rVV10 gives CSe in P2_13, no. 198 a volume of 26 Å³/atom. DFT (r2SCAN) predicts that Zr2VFe3 in R-3m, no. 166 (remark: doubtful) has a volume of 15 Å³/atom. SOGGA11 predicts that Ga2AlNAs2 in Cm has a volume of 18 Å³/atom. hybrid DFT (HSE06) gives yttrium scandate (YScO3) in R3c, no. 161 a volume of 13 Å³/atom. rVV10 predicts that D019 YMg3 has a volume of 25 Å³/atom. DFT (r2SCAN) predicts that Mg2SiO4 in P-3m1 (+1.2% uniaxial strain along [1-100]) has a volume of 10 Å³/atom. Measurements on unstrained Mg2SiO4 (Pnma) find a volume of 10.37 Å³/atom (295 K, diffraction). MACE-MPA-0 (machine-learned potential) gives LiAgSe in Cmme, no. 67 a volume of 23 Å³/atom. DFT-PBEsol predicts that InBP2 in R3m, no. 160 (-1.2% uniaxial strain parallel to [1-100]) has a volume of 18 Å³/atom. SCAN+rVV10 gives HgBe3S2Se2 in Pmm2, no. 25 a volume of 18 Å³/atom. PET-MAD-S 1.6 (machine-learned potential) predicts that HfTaTi2N4 in Pmm2, no. 25 has a volume of 10 Å³/atom. PBEsol+D3(BJ)+U predicts that MgZnO2 in Cmmm (+1% biaxial strain in the (001) plane) has a volume of 12 Å³/atom. r²SCAN+D3(BJ) predicts that Cr3Si-type Mo3Sn has a volume of 16 Å³/atom. DFT-PBEsol gives double perovskite barium lutetium tantalate a volume of 15 Å³/atom. r²SCAN+D4 gives BaMgOPo in P63mc a volume of 28 Å³/atom. DFT (r2SCAN) predicts that ZnNbCu4 in F-43m, no. 216 has a volume of 13 Å³/atom. DFT (LDA) gives CuPN2 in I-42d (-1.6% biaxial strain in the (110) plane) a volume of 9 Å³/atom.